DFT results

WVN in P2/m | PET-OMAD-S (machine-learned potential) (remark: without LO-TO splitting) | highest optical phonon frequency at Γ 696 cm^-1
BeZnSi2Bi4 in I-4 | PET-MAD-S 1.6 (machine-learned potential) | ΔE_f 0.25 eV/atom
trilithium nitride (Li3N) in Pm-3m, -2% uniaxial strain along [001] | PBEsol | energy relative to the unstrained structure 2.155 meV/atom | σ_uniaxial (tensile > 0) -2.440 GPa
wolframite-type zinc molybdenum oxide, +3% uniaxial strain along [001] | PBEsol | V/N 10.9 Å³/atom [measured: unstrained ZnMoO4 (P-1): volume = 14.27 Å³/atom (diffraction)]
MgInAlSe4 in I-4, +1.5% biaxial strain in the (110) plane | DD-RSH-CAM | calculated energy band gap 3.27 eV
Si2Ge3C in Imm2, at 10 GPa | LDA | V/N 15.9 Å³/atom
Ti6MoWGe4 in C2/m | PBEsol | density of states N(E) averaged over approximately E_F ± 0.4 eV 0.684 states/eV per atom | Hill shear modulus 72.17 GPa | Young's modulus (Voigt–Reuss–Hill average) 188.7 GPa | Voigt-Reuss-Hill Poisson ratio ν_VRH 0.307 | polycrystalline P-wave velocity 5.755 km/s | v_t (polycrystal) 3.034 km/s
Cd3HgSb4As3P in R3m | rSCAN | density of states N(E) averaged over approximately E_F ± 0.4 eV 0.372 states/eV per atom
Ni3Ta in P63/mmc | EAM (force field) | V/N 11.9 Å³/atom [measured: Ni3Ta (Pmmn): volume = 12.22 Å³/atom (diffraction)]
neodymium oxide fluoride (NdOF) in P4/nmm | PBEsol | V/N 12.7 Å³/atom [measured: NdOF (R-3m): volume = 14.74 Å³/atom (diffraction)]
L12 titanium trialuminide in Pm-3m | HSE06 | calculated energy band gap 0.00 eV [measured: TiAl3 (phase not stated): band gap = 0 eV (metallic, no gap)]
MoZrN in P4/nmm, at 8 GPa | r²SCAN | unit cell dimension a 3.185 angstrom | c lattice constant 7.727 angstrom | calculated density 8.521 g/cm³ | mean NN distance 2.199 angstrom | shortest N–neighbor distance in the first coordination shell 2.174 angstrom | distance from nitrogen to the furthest atom in its first coordination sphere 2.259 angstrom